Simulation summary

formula	space group	system	method	result	experimental value
Pt3Nb2S8	P-3m1, trigonal	-	r²SCAN+rVV10	calculated energy gap 1.69 eV	-
MnGeSe4	C2/m, monoclinic	AFM, alternating (001) planes	r²SCAN+rVV10	magnetization M 0.00 μB/atom	-
PbAgAsS4	I-4	-	MVS	electron effective mass m* 1.92 m_0	-
Zr2CdN	Cmcm	-	PBEsol	volume 16.5 A^3/atom	-
NiAu4	I4/mmm	-	r²SCAN+rVV10	volume 15.8 A^3/atom	-
Ti3VWN5	R3m, rhombohedral	-	PBEsol	formation enthalpy -1.41 eV per atom	-
Li2CdGeSe3Te	Cm	-	PET-MAD-S 1.6 (machine-learned potential)	lowest zone-center optical phonon frequency (negative if imaginary) 51.50 cm^-1	-
YSc4GaN6	P2/m, monoclinic	uniaxial strain ε = +3% along [100]	PBEsol	volume 11.7 A^3/atom	-
Ne	Fm-3m, cubic	-	N12-SX	calculated smallest valence-to-conduction band gap at the same k-point 14.76 eV	Ne (Fm-3m): band gap 21.58 eV (at an unstated temperature, by optical transmission, on a film)
Hf4Ni3	P6/mmm, hexagonal	cell parameters taken from Ta4Ni3	PBEsol	density of electronic states g(E) within roughly 0.2 eV on either side of the Fermi level 0.626 states/eV per atom; Hill-averaged shear modulus GH 92.76 GPa; Young's modulus E in the Hill approximation 245.6 GPa; elastic stiffness c11 392.1 GPa; elastic stiffness c12 165.8 GPa; elastic stiffness c13 139.7 GPa	-
InGa2S3	C2/m, monoclinic	-	HSE06+D3(BJ)	calculated energy gap 2.09 eV	-
FeV3P4	Pm, monoclinic	-	PBEsol	density of electronic states g(E) within roughly 0.2 eV on either side of the Fermi level 0.690 states/eV per atom; spin polarization P close to the Fermi level -3.88 %; maximum spin magnetic moment on a single atom 0.681 μ_B	-